DFT results

vdW-DF2 predicts that a (001)-oriented surface of B20 nickel monosilicide (space group P2₁3) (film 6.7 angstroms in thickness) has an electronic density of states near the Fermi level (within about 0.2 eV) of 0.372 states/eV per atom.
HSE predicts that a (112̄0)-oriented surface of Mg₃ZnO₄ (magnesium zinc oxide) (space group R3̄m) (film 4.5 angstroms in thickness) has an IP of 5.25 eV.
GGA-PBE predicts that CaAg intermetallic (space group Cmcm) has a V/N of 27.4 Å^3/atom. Experimentally, it has a volume of 27.22 Å³/atom (diffraction).
GGA-PBE predicts that a Hf dopant on a Ta site (HfTa) (site 1 of 2) in LaLuTa₂O₈ (lanthanum lutetium tantalum oxide) (space group C2) (1 out of 4) has a lattice parameter along the a axis of 7.136 Å, a lattice constant b of 11.19 Å, a length of lattice vector c of 5.158 Å, an average nearest-neighbor distance at the 4-coordinate dopant site of 2.021 Å and a per-atom volume change ΔV/V0 of 0.610 %.